{"formula": "Co5IrNi3", "sg": "No. 157", "xc": "HSE06", "remark": "doubtful: the cell isn't fully relaxed", "DOS near EF (about ±0.2 eV) [states/eV per atom]": 0.303, "spin polarization around the Fermi energy [%]": -15.95, "maximum local spin moment [Bohr magnetons]": 2.198}
{"formula": "ZrInSi2", "sg": "No. 123", "xc": "r2SCAN-L", "DOS near EF (about ±0.2 eV) [states/eV per atom]": 0.594}
{"formula": "Nb4Mo", "sg": "No. 87", "xc": "HSE06", "DOS near EF (about ±0.2 eV) [states/eV per atom]": 0.956, "G_VRH [GPa]": 28.18, "E_Hill [GPa]": 80.66, "single-crystal elastic constant C11 [GPa]": 251.3, "single-crystal elastic constant C12 [GPa]": 169.2, "single-crystal elastic constant C13 [GPa]": 157.2}
{"formula": "CaZnSn", "sg": "No. 186", "case": "at p = 0.5 GPa", "xc": "OFR2", "DOS near EF (about ±0.2 eV) [states/eV per atom]": 0.096}
{"formula": "ZrAuZn2", "sg": "No. 225", "case": "lattice fixed to that of TiAuZn2", "xc": "HSEsol+SOC", "DOS near EF (about ±0.2 eV) [states/eV per atom]": 0.380, "⟨vF⟩ [10⁵ m/s]": 5.789}
{"formula": "TaC2", "sg": "No. 191", "case": "lattice fixed to that of TaB2", "xc": "HSE06", "DOS near EF (about ±0.2 eV) [states/eV per atom]": 0.395, "⟨vF⟩ [10⁵ m/s]": 9.160}
{"formula": "LaZn2GaAl", "sg": "No. 44", "xc": "HSE12+SOC", "DOS near EF (about ±0.2 eV) [states/eV per atom]": 0.214}
{"formula": "Si2CGe", "sg": "No. 115", "case": "at p = 7.5 GPa", "xc": "r²SCAN", "DOS near EF (about ±0.2 eV) [states/eV per atom]": 0.152, "⟨vF⟩ [10⁵ m/s]": 4.808, "direction-averaged ωp [eV]": 2.620, "basal-plane Drude plasma energy ħω_p [eV]": 2.782, "intraband plasma frequency ωp (E ∥ c) [eV]": 2.261, "ρ0λ averaged over transport directions [10⁻¹⁶ Ω m²]": 40.30}
{"formula": "In2C3", "sg": "No. 12", "xc": "LDA", "DOS near EF (about ±0.2 eV) [states/eV per atom]": 0.113}
{"formula": "Mo2GeSi3", "sg": "Pmm2", "case": "on the lattice of Ti2GeSi3", "xc": "r²SCAN", "DOS near EF (about ±0.2 eV) [states/eV per atom]": 0.314, "direction-averaged ωp [eV]": 3.400, "ρ0λ averaged over transport directions [10⁻¹⁶ Ω m²]": 20.23}
{"formula": "Sc6SiGeC2", "sg": "No. 225", "case": "(001)-plane biaxial strain: +0.8%", "xc": "HSE06", "DOS near EF (about ±0.2 eV) [states/eV per atom]": 0.393, "strain energy Es [meV/atom]": 2.028, "average in-plane stress (tensile positive) [GPa]": 2.280}
{"formula": "Mn2N (dimanganese nitride)", "sg": "No. 194", "case": "at p = 4 GPa", "xc": "TM", "DOS near EF (about ±0.2 eV) [states/eV per atom]": 0.881}
{"formula": "RuCuAl2", "sg": "No. 67", "xc": "HSE06", "DOS near EF (about ±0.2 eV) [states/eV per atom]": 0.347}
{"formula": "BaZn2PtAu", "sg": "No. 107", "xc": "optB88-vdW", "DOS near EF (about ±0.2 eV) [states/eV per atom]": 0.420}
{"formula": "AgRhPt2Al4", "sg": "P4mm", "xc": "optB86b-vdW", "DOS near EF (about ±0.2 eV) [states/eV per atom]": 0.351}
{"formula": "V5Mo", "sg": "No. 123", "xc": "r²SCAN", "DOS near EF (about ±0.2 eV) [states/eV per atom]": 1.410}
{"formula": "ScPt2Zn", "sg": "No. 123", "xc": "r2SCAN+SOC", "DOS near EF (about ±0.2 eV) [states/eV per atom]": 0.231, "⟨vF⟩ [10⁵ m/s]": 8.082}
{"formula": "BaSrPt2Ge6", "sg": "No. 38", "case": "uniaxial strain ε = -1.5% along [001]", "xc": "optB86b-vdW", "DOS near EF (about ±0.2 eV) [states/eV per atom]": 0.327}
{"formula": "Rh3Si", "sg": "No. 123", "xc": "r2SCAN+SOC", "DOS near EF (about ±0.2 eV) [states/eV per atom]": 0.777, "maximum local spin moment [Bohr magnetons]": 1.027, "largest magnitude of the atomic orbital moment μL [Bohr magnetons]": 0.088}
{"formula": "VMnGa", "sg": "No. 107", "case": "lattice fixed to that of VMnAl", "xc": "SCAN+rVV10", "DOS near EF (about ±0.2 eV) [states/eV per atom]": 0.934, "⟨vF⟩ [10⁵ m/s]": 2.486}
{"formula": "TaMoCN", "sg": "No. 164", "xc": "rSCAN", "DOS near EF (about ±0.2 eV) [states/eV per atom]": 0.231}
{"formula": "LaRh2SiAs", "sg": "No. 107", "xc": "BLYP", "DOS near EF (about ±0.2 eV) [states/eV per atom]": 0.648}
{"formula": "ZnAg3", "sg": "Pmmm", "xc": "LDA", "DOS near EF (about ±0.2 eV) [states/eV per atom]": 0.279, "⟨vF⟩ [10⁵ m/s]": 10.85}
{"formula": "ScNiAl2", "sg": "No. 63", "xc": "HSE06", "DOS near EF (about ±0.2 eV) [states/eV per atom]": 0.303}
{"formula": "La2InN", "sg": "No. 194", "xc": "HSE03", "DOS near EF (about ±0.2 eV) [states/eV per atom]": 1.003}
{"formula": "YCuSi", "sg": "No. 129", "xc": "r²SCAN", "DOS near EF (about ±0.2 eV) [states/eV per atom]": 0.332, "direction-averaged ωp [eV]": 3.020, "basal-plane Drude plasma energy ħω_p [eV]": 3.403, "intraband plasma frequency ωp (E ∥ c) [eV]": 2.048, "ρ0λ averaged over transport directions [10⁻¹⁶ Ω m²]": 25.72, "ab-plane ρ × λ [10⁻¹⁶ Ω m²]": 22.17}
{"formula": "TaAu", "sg": "No. 129", "xc": "WC", "DOS near EF (about ±0.2 eV) [states/eV per atom]": 0.787, "⟨vF⟩ [10⁵ m/s]": 5.061}
{"formula": "MnGe (manganese monogermanide)", "sg": "No. 198", "case": "at p = 10 GPa", "observed": "MnGe (B20 cubic, P213) at ambient pressure: ordered moment 1.83 μB (for Mn, 10 K, neutron powder diffraction)", "xc": "PBEsol", "DOS near EF (about ±0.2 eV) [states/eV per atom]": 0.760, "spin polarization around the Fermi energy [%]": -33.04, "maximum local spin moment [Bohr magnetons]": 1.050}
{"formula": "CdGe3C2", "sg": "No. 156", "case": "at p = 5 GPa", "xc": "HSE06", "DOS near EF (about ±0.2 eV) [states/eV per atom]": 0.211}
{"formula": "LaFeGe3", "sg": "No. 107", "case": "(001)-plane biaxial strain: -2.25%", "xc": "MS0", "DOS near EF (about ±0.2 eV) [states/eV per atom]": 0.418, "strain energy Es [meV/atom]": 13.57, "average in-plane stress (tensile positive) [GPa]": -5.319}
{"formula": "TiTa3Nb4", "sg": "No. 123", "xc": "LDA", "DOS near EF (about ±0.2 eV) [states/eV per atom]": 1.609}
{"formula": "Pb5Si3", "sg": "No. 6", "xc": "HSE06", "DOS near EF (about ±0.2 eV) [states/eV per atom]": 0.107}